formula & symmetry & system & theory & result & expt. \\
\hline
NbFePd4 & Cmmm & - & HSE06 & density of states N(E) averaged over approximately E_F ± 0.4 eV 0.455 states/eV per atom; largest on-site spin moment 3.325 Bohr magnetons & - \\
HfTi2N3 & P2_1/m & - & HSE06 & density of states N(E) averaged over approximately E_F ± 0.4 eV 0.299 states/eV per atom & - \\
RhSn4 & P3_121 & 1.5 GPa & r2SCAN+D3(BJ)-ATM & density of states N(E) averaged over approximately E_F ± 0.4 eV 0.281 states/eV per atom & - \\
V3MnO8 & Cm & - & r2SCAN & density of states N(E) averaged over approximately E_F ± 0.4 eV 0.201 states/eV per atom; spin polarization near E_F 99.25 %; largest on-site spin moment 3.470 Bohr magnetons & - \\
HfZr2Ru4Ge2Si2 & Immm & - & BLYP & density of states N(E) averaged over approximately E_F ± 0.4 eV 0.635 states/eV per atom & - \\
WMo2SnSe8 & P3m1 & - & PBEsol+SOC & density of states N(E) averaged over approximately E_F ± 0.4 eV 0.250 states/eV per atom & - \\
Zr3Au3Zn3Al2Ga & P-1 & in the Ti3Au3Zn3Al2Ga lattice & HSE06 & density of states N(E) averaged over approximately E_F ± 0.4 eV 0.357 states/eV per atom & - \\
La2RuGa10 & I4/mmm & - & PBEsol & density of states N(E) averaged over approximately E_F ± 0.4 eV 0.368 states/eV per atom & - \\
TiW & Cmmm & - & AM05 & density of states N(E) averaged over approximately E_F ± 0.4 eV 1.280 states/eV per atom & - \\
Sc3GeN2 & P6_3/mmc & 3 GPa & AM05 & density of states N(E) averaged over approximately E_F ± 0.4 eV 0.201 states/eV per atom & - \\
Ti2IrCo & R-3m & - & PBEsol & density of states N(E) averaged over approximately E_F ± 0.4 eV 0.802 states/eV per atom; isotropic shear modulus μ (Hill approximation) 54.59 GPa; aggregate Young's modulus Y (VRH) 150.8 GPa; C11 311.1 GPa; C12 174.7 GPa; C13 152.8 GPa & - \\
UIr & P2_1/c & +1.5% [010] uniaxial strain & PBEsol & density of states N(E) averaged over approximately E_F ± 0.4 eV 2.456 states/eV per atom; spin polarization near E_F 42.66 %; largest on-site spin moment 1.187 Bohr magnetons; strain energy 0.730 meV atom⁻¹; axial stress under uniaxial loading (tensile positive) 0.883 GPa & unstrained UIr (P21/c): ordered moment 0.6 μB (for U) \\
NbPdSi & Pnma & ε_biax = -1% in the (001) plane & LDA & density of states N(E) averaged over approximately E_F ± 0.4 eV 0.574 states/eV per atom & - \\
MgMn6Se5Te2 & R3m & on the lattice of MgZn6Se5Te2 & PBEsol & density of states N(E) averaged over approximately E_F ± 0.4 eV 0.545 states/eV per atom; spin polarization near E_F -38.00 %; largest on-site spin moment 4.212 Bohr magnetons & - \\
Ni6Al5Si & Cmmm & - & WC & density of states N(E) averaged over approximately E_F ± 0.4 eV 0.388 states/eV per atom & - \\
LaCuNb2O7Cl & P4/mmm & - & r2SCAN & density of states N(E) averaged over approximately E_F ± 0.4 eV 0.054 states/eV per atom; spin polarization near E_F -61.43 %; largest on-site spin moment 0.658 Bohr magnetons & - \\